Crystal & Symmetry & experiment & Functional & Modulus of rigidity (Hill average) [GPa] & Isotropic Young's modulus in the Voigt–Reuss–Hill (VRH) scheme [GPa] & c11 [GPa] & c12 [GPa] & c44 [GPa] \\
\hline
rock-salt aluminum antimonide & Fm-3m & AlSb (F-43m): shear modulus = 31.9 GPa, Young's modulus = 83 GPa (polycrystal, 298 K) & PET-MAD-S 1.6 (machine-learned potential) & 21.86 & 58.17 & 132.4 & 19.73 & 10.15 \\